DFT results

LaCrGe3 in P63/mmc, -1% biaxial strain in the (0001) plane
functional: r²SCAN+rVV10
magnetic moment: 0.38 μB/atom
measured: unstrained LaCrGe3 (hexagonal, P63/mmc): saturation moment per atom = 0.25 μB

tetragonal KLaRu₂O₆ in I-42m, +1.5% biaxial strain in the (001) plane, other dimensions held
functional: GGA-PBEsol
magnetic moment: 0.29 μB/atom

BaFeO3 in Pm-3m, spins alternating (110) planes
functional: HSE
magnetic moment: 0.04 μB/atom
measured: BaFeO3 (cubic perovskite, Pm-3m): saturation moment per atom = 0.7 μB (powder, in a saturating field, magnetisation)

MnRuCo2Pb2 in P-3m1, -0.75% uniaxial strain along [1-100]
functional: revPBE
magnetic moment: 0.94 μB/atom

tetragonal Fe₆GaSn in P4/mmm, +0.75% shear strain between [100] and [001]
functional: GGA-PBEsol
magnetic moment: 1.68 μB/atom

monoclinic Pt₅CoSi₂Ge in Pm, -1% biaxial strain in the (001) plane
functional: GGA-PBEsol
magnetic moment: 0.05 μB/atom

orthorhombic MnNi₂Zn in Pmmm
functional: r²SCAN
magnetic moment: 1.18 μB/atom

tetragonal Mn₂Sb
functional: r²SCAN
magnetic moment: 0.00 μB/atom
measured: saturation moment per atom = 0.553 μB (polycrystal, SQUID magnetometry)

CoAg in P-6m2
functional: LDA
magnetic moment: 0.84 μB/atom

Sr2TiRuO6 in I4/m, +3% uniaxial strain along [001]
functional: GGA-PBEsol
magnetic moment: 0.20 μB/atom

orthorhombic Co₂NiAg in Pmm2
functional: optB88-vdW
magnetic moment: 0.95 μB/atom

orthorhombic MnFe₇ in Cmmm
functional: r²SCAN
magnetic moment: 2.21 μB/atom

monoclinic Mn₂FeNi in P2/m
functional: r²SCAN
magnetic moment: 2.76 μB/atom

trigonal Mn₃Co₆Zn₂Sb in P-3m1
functional: GGA-PBEsol
magnetic moment: 1.05 μB/atom

rhombohedral Nd₂AlGaO₆ in R-3
functional: GGA-PBEsol
magnetic moment: 0.60 μB/atom

tetragonal SrRuO₃ in I4/mcm, -2.4% biaxial strain in the (100) plane, other dimensions held
functional: GGA-PBEsol
magnetic moment: 0.32 μB/atom
measured: unstrained SrRuO3 (perovskite): saturation moment per atom = 0.32 μB (approximate, ground state)

tetragonal LaVZn₂ in P4/mmm
functional: r²SCAN
remark: not the ground state
magnetic moment: 0.64 μB/atom

rhombohedral CuScPCl in R3m
functional: r²SCAN+D3(BJ)-ATM
magnetic moment: 0.12 μB/atom

tetragonal SrCa₂Co₂O₆ in I4/mmm
functional: PBE+U
magnetic moment: 0.00 μB/atom

tetragonal SrFeCO₂ in P4/mmm, +1.5% uniaxial strain along [001], other dimensions held
functional: GGA-PBE
magnetic moment: 0.34 μB/atom

monoclinic Mg₃NiP₂O₉ in C2/m
functional: r²SCAN
magnetic moment: 0.13 μB/atom

hexagonal KMoAsCl₂ in P-6m2, on the lattice of KTiAsCl2
functional: LDA
magnetic moment: 0.24 μB/atom

orthorhombic VMnB₄ in Pmmm
functional: GGA-PBEsol
magnetic moment: 0.00 μB/atom

Mn₂VSbSe₅, 2D slab
functional: HSE
magnetic moment: 1.33 μB/atom